First-principles data

* Ge₂As₂Te₅ [#164], -1.2% biaxial strain in the (0001) plane: LDA (remark: without LO-TO splitting) highest optical phonon frequency at Γ 201 1/cm
* TaNb2N3 [C2/m]: PBE mean atomic volume 10.8 Å³ per atom
* In₂NiCo₃ [#38]: PBEsol volumetric mass density 9.598 g/cm^3, mean nearest-neighbour distance 2.516 Å, cell parameter a 3.904 Å, b 3.457 Å, c-axis length 11.92 Å, average nearest-neighbor distance at the 14-coordinate In site 2.818 Å
* AlZr₃C₂ [#194], on the lattice of Ta3AlC2: PBE D(E) averaged from about 0.4 eV below to about 0.4 eV above EF 0.391 states/eV per atom
* Al₂GaN₃ [#156]: PBE lowest zone-centre optic mode frequency (negative when imaginary) 163.4 1/cm
* AlInN₂ [#156], +0.75% uniaxial strain along [0001]: r2SCAN elastic strain energy 0.653 meV/atom, applied uniaxial stress (σ > 0 for tension) 2.275 GPa
* MoTa [#221]: MS2 (remark: without LO-TO splitting) highest optical phonon frequency at Γ 232 1/cm
* ZrHfCl₆ [#149]: LDA D(E) averaged from about 0.2 eV below to about 0.2 eV above EF 0.694 states/eV per atom
* Ga₈Co₃Lu₃ [#71]: PBE cell parameter a 4.078 Å, b 9.612 Å, c-axis length 12.00 Å
* LaPt2Si [R-3m], +1% uniaxial strain along [11-20]: PET-MAD-S 1.6 (machine-learned potential) mean atomic volume 20.1 Å³ per atom
* L12 Au₃Pd, -1.5% uniaxial strain along [001]: PET-OMat-S (machine-learned potential) (remark: without LO-TO splitting) highest optical phonon frequency at Γ 160 1/cm
* WVO₅ [#107], on the lattice of HfWO5: PBE magnetic moment 0.14 Bohr magnetons per atom
* NbP [#225]: PET-OMAD-S (machine-learned potential) Debye temperature from elastic wave velocities 372.5 K
* CrKO₂ [#12], +2% biaxial strain in the (100) plane: PBEsol longest O bond length in the first coordination shell 2.038 Å, relative change in the (100) interplanar spacing -1.745 %
* CdI2-type SnSe₂, -1% biaxial strain in the (0001) plane: PET-OMat-S+D3(BJ) (machine-learned potential) lowest zone-centre optic mode frequency (negative when imaginary) 116.5 1/cm
* Al6N5P [P3m1]: r2SCAN mean atomic volume 11.7 Å³ per atom
* PdPtNi2Si4 [Pm], +1.5% uniaxial strain along [010]: r2SCAN D(E) averaged from about 0.2 eV below to about 0.2 eV above EF 0.240 states/eV per atom, elastic strain energy 1.012 meV/atom, applied uniaxial stress (σ > 0 for tension) 1.794 GPa
* cubic CaF₂, -1% uniaxial strain along [001]: PBE lowest zone-centre optic mode frequency (negative when imaginary) 237.0 1/cm
* H₄MgZnO₄ [#12], -0.75% uniaxial strain along [010]: PET-OMat-S+D3(BJ) (machine-learned potential) elastic strain energy 0.194 meV/atom, applied uniaxial stress (σ > 0 for tension) -1.031 GPa
* TaLaN₂O [#69]: PBE0@PBE calculated band gap 2.47 eV; vs experimental value: TaLaN2O (phase not stated): optical gap 2.0 eV (powder, diffuse reflectance onset)
* Tl₂Cs₂BrCl₅ [#107], -1.2% uniaxial strain along [100]: HSE06@PBE calculated minimum vertical band gap 1.981 eV
* C₂GeSi₅ [#8]: PBEsol ΔHf 0.43 eV atom⁻¹
* zinc-blende AlN: MACE-MPA-0 (machine-learned potential) (remark: without LO-TO splitting) highest optical phonon frequency at Γ 617 1/cm; vs experimental value: AlN (F-43m): highest zone-centre phonon 646 cm⁻¹ (film, infrared spectroscopic ellipsometry)
* Cd4SSeTe2 [Pm]: r2SCAN D(E) averaged from about 0.2 eV below to about 0.2 eV above EF 0.136 states/eV per atom
* Zr₂CSn MAX phase, -0.8% uniaxial strain along [11-20]: r2SCAN c-axis length 14.67 Å, volumetric mass density 7.216 g/cm^3, mean nearest-neighbour distance 2.507 Å, distance from zirconium to the closest atom in its first coordination shell 2.308 Å, longest Zr bond length in the first coordination shell 2.319 Å, mean lateral strain ε_lat 0.199 %; vs experimental value: unstrained Zr2CSn (211 MAX phase, P63/mmc): a = 3.358, c = 14.57 Å, density 7.16 g/cm³ (theoretical density from lattice parameters)
* VCrO₄-III, -1% uniaxial strain along [001]: HSE06 highest spin moment of any atom 2.854 μB; vs experimental value: unstrained VCrO4 (Cmcm): ordered moment 2.1 μB (for Cr, 4.2 K)
* Os₂ZrMgC₄ [#99], +2% biaxial strain in the (110) plane: PBE relative change in the (110) interplanar spacing -1.994 %
* TiZrN₂ [#166]: LDA mean atomic volume 10.3 Å³ per atom
* Ga₄Sb₃Bi [#115]: PBE+D4 mean atomic volume 29.8 Å³ per atom
* HfSe₂, sheet: HSE06 calculated minimum vertical band gap 2.294 eV
* TiZrBa₂O₆ [#25], started as Pm: PBEsol mean atomic volume 13.8 Å³ per atom
* AlGa₂As₃ [#44], +3% biaxial strain in the (001) plane: PET-OMat-S (machine-learned potential) elastic strain energy 13.10 meV/atom, average in-plane stress (tensile positive) 2.850 GPa